Computed values

compound & symmetry & case & method & remark & result & expt. \\
\hline
orthorhombic ordered Hg0.5Zn0.5Se & Pmn21, no. 31 & neutral native Se interstitial (Se_i), 32-atom supercell & evGW0@r2SCAN & - & theoretical widest gap near the Fermi level 0.588 eV; theoretical gap between filled and empty levels 0.588 eV & - \\
In2Ga3N5 & Imm2 & Pb substituting for Ga (site 2 of 2), 1 in 9 & HSE06 & - & theoretical widest gap near the Fermi level 0.958 eV; theoretical gap between filled and empty levels 0.000 eV & In2Ga3N5 (alloy, P63mc): band gap 2.05 eV (film, optical transmission) \\
monoclinic K2Al2O3F2 & C2/m, no. 12 & P on the O site (PO) (4-fold site), on 1 of 12 sublattice sites & HSE03 & doubtful & theoretical widest gap near the Fermi level 2.070 eV & - \\
rhombohedral ordered In0.5Ga0.5AlO3 & R3m, no. 160 & - & RS-DDH & - & theoretical widest gap near the Fermi level 5.056 eV; theoretical gap between filled and empty levels 5.056 eV & - \\
orthorhombic BaTiO3 & C2221, no. 20 & - & HSE06 & - & theoretical widest gap near the Fermi level 3.690 eV; theoretical gap between filled and empty levels 3.690 eV & BaTiO3 (tetragonal, P4mm): band gap 3.2 eV (approximate) \\
Cd4ZnSSe4 & R3m & neutral S-on-Se antisite (site 1 of 4), 30-atom cell & r²SCAN & - & theoretical widest gap near the Fermi level 1.097 eV; theoretical gap between filled and empty levels 1.097 eV & - \\
ZnTe & - & P on the Zn site (PZn), on 1 of 16 sublattice sites & HSE06 & doubtful: the cell's symmetry or starting geometry may have kept it from a lower structure & theoretical widest gap near the Fermi level 0.712 eV; theoretical gap between filled and empty levels 0.244 eV & undoped ZnTe (cubic, F-43m): band gap 2.28 eV (300 K, direct) \\
Dion–Jacobson layered perovskite CsBiNb2O7 & - & P on the O site (PO) (site 4 of 4), on 1 of 28 sublattice sites & TASK & doubtful & theoretical widest gap near the Fermi level 1.018 eV & - \\
K2SCl6 & Fm-3m & - & LDA & - & theoretical widest gap near the Fermi level 1.875 eV; theoretical gap between filled and empty levels 1.875 eV & - \\
triclinic K2SnSe3 & P-1, no. 2 & neutral native Sn interstitial (Sn_i), 36-atom supercell & HSE06 & - & theoretical widest gap near the Fermi level 1.988 eV; theoretical gap between filled and empty levels 1.988 eV & - \\
triclinic Cs2SnZn2Te4 & P-1, no. 2 & neutral Zn vacancy (VZn), 27-atom supercell & r2SCAN-L & - & theoretical widest gap near the Fermi level 1.058 eV; theoretical gap between filled and empty levels 0.000 eV & - \\
CdHgZn2Te4 & Amm2 & Li substituting for Hg, 1 in 4 & HSE06 & - & theoretical widest gap near the Fermi level 1.480 eV; theoretical gap between filled and empty levels 0.000 eV & - \\
trigonal ZnS & P3m1, no. 156 & - & HSE06 & - & theoretical widest gap near the Fermi level 3.311 eV; theoretical gap between filled and empty levels 3.311 eV & ZnS (sphalerite, F-43m): band gap 3.6 eV \\
monoclinic Al3B2As5 & Cm, no. 8 & P on the As site (PAs) (next to 2 Al and 2 B), on 1 of 25 sublattice sites & HSE06 & - & theoretical widest gap near the Fermi level 1.368 eV; theoretical gap between filled and empty levels 1.368 eV & - \\
orthorhombic ordered PbSe0.5Te0.5 & Pmm2, no. 25 & P on the Se site (PSe), on 1 of 8 sublattice sites & r²SCAN & - & theoretical widest gap near the Fermi level 0.702 eV; theoretical gap between filled and empty levels 0.000 eV & undoped PbSe0.5Te0.5 (alloy, Fm-3m): band gap 0.3 eV (300 K, optical gap) \\
tetragonal Ga2AlBAs4 & P-42m, no. 111 & neutral B-on-As antisite (BAs), 64-atom supercell & rev-vdW-DF2 & - & theoretical widest gap near the Fermi level 0.440 eV; theoretical gap between filled and empty levels 0.000 eV & - \\
Cd2HgZnTe4 & P-42m & neutral Te interstitial, 32-atom cell & HSE06 & doubtful & theoretical widest gap near the Fermi level 0.968 eV; theoretical gap between filled and empty levels 0.968 eV & - \\
hexagonal LaLuO3 & P63/mmc, no. 194 & neutral O vacancy (VO) (4-fold site), 30-atom supercell & DSH & - & theoretical widest gap near the Fermi level 4.103 eV; theoretical gap between filled and empty levels 1.563 eV & undoped LaLuO3 (perovskite, Pnma): optical gap 5.6 eV \\
Rb2SeBr4 & I4/mmm & Te substituting for Br, 1 in 16 & r²SCAN & doubtful & theoretical widest gap near the Fermi level 1.037 eV & - \\
tetragonal Ba4SrAu2O8 & I4/mmm, no. 139 & neutral Ba vacancy (VBa), 60-atom supercell & HSE06 & - & theoretical widest gap near the Fermi level 2.926 eV & - \\
AgGaO2 & Pna21 & Cd substituting for Ga, 1 in 8 & DD-r2SCANH & - & theoretical widest gap near the Fermi level 1.117 eV; theoretical gap between filled and empty levels 0.506 eV; net spin moment of the cell 1 μB; largest spin moment on one atom 0.298 μB & undoped AgGaO2 (β, Pna21): band gap 2.1 eV \\
post-perovskite NaZnF3 & Cmcm & neutral F vacancy (site 1 of 2), 30-atom cell & ωB97X & doubtful & theoretical widest gap near the Fermi level 5.144 eV; net spin moment of the cell 1 μB & - \\
orthorhombic PbTi2SnO6 & Amm2, no. 38 & - & DD-RSH-CAM & - & theoretical widest gap near the Fermi level 3.476 eV; theoretical gap between filled and empty levels 3.476 eV & - \\
tetragonal Cs2GeI4 & I4/mmm, no. 139 & neutral Ge-on-I antisite (GeI) (next to 2 Ge), 35-atom supercell & r2SCAN+rVV10 & - & theoretical widest gap near the Fermi level 0.537 eV; theoretical gap between filled and empty levels 0.537 eV & - \\